We ran HSEsol+SOC on Ta2PtAl3 in P63/mmc, hexagonal and found that its average volume per atom is 15.1 A^3/atom. When ordered Sn0.5Ge0.5S0.5Te0.5 in Pm, monoclinic (-1% (100) biaxial strain) is calculated with optB86b-vdW, the average volume per atom is 27.6 A^3/atom. When RuNi2Al3 in P4/mmm, tetragonal is calculated with HSE06, the average volume per atom is 12.3 A^3/atom. When LuH2 (Fm-3m) is measured, the volume is 10.62 Å³/atom (diffraction). We ran r²SCAN on fluorite-type LuH2 and found that its average volume per atom is 10.4 A^3/atom. We ran PET-OMat-S (machine-learned potential) on GaAl2PAs2 in P3m1, trigonal (-1.2% (0001) biaxial strain) and found that its average volume per atom is 22.3 A^3/atom. As measured, unstrained Cu (Fm-3m) has a volume of 11.81 Å³/atom (diffraction). We ran PET-OMat-S (machine-learned potential) on fcc Cu (+0.5% (110) biaxial strain) and found that its average volume per atom is 11.8 A^3/atom. When Mg3ScAg4 in P4/mmm is calculated with LDA, the average volume per atom is 17.5 A^3/atom. We ran PBEsol on In5AlN6 in R3, rhombohedral and found that its average volume per atom is 14.5 A^3/atom. We ran r²SCAN+SOC on SrMgIrGa in R3m and found that its average volume per atom is 23.6 A^3/atom. We ran HSE06 on H4SnNI3 in R3, rhombohedral and found that its average volume per atom is 28.5 A^3/atom. When MgCuPtZn3 in Amm2, orthorhombic is calculated with r²SCAN, the average volume per atom is 15.4 A^3/atom. When RaSrBr4 in R-3m, rhombohedral is calculated with PBEsol, the average volume per atom is 35.8 A^3/atom.